compound; symmetry; theory; result; observed
BaSi2; P6/mmm; DFT (PBEsol); average volume per atom 24.1 Å³ per atom; volume = 26.87 Å³/atom (diffraction)
AgInGeS4; I-4; DFT (r2SCAN); effective mass of electrons 0.26 m_e; -
ScIn3Bi2O4; Amm2; DFT (PBEsol); computed bandgap 0.00 eV; -
Zr2SSeTe2; P3m1; vdW-DF3-opt2; "electronic density of states near the Fermi level (within about 0.2 eV) 0.261 states/eV per atom; G_VRH 20.80 GPa; Young's modulus E in the Hill approximation 50.69 GPa; C11 85.39 GPa; C12 18.12 GPa; C13 10.66 GPa"; -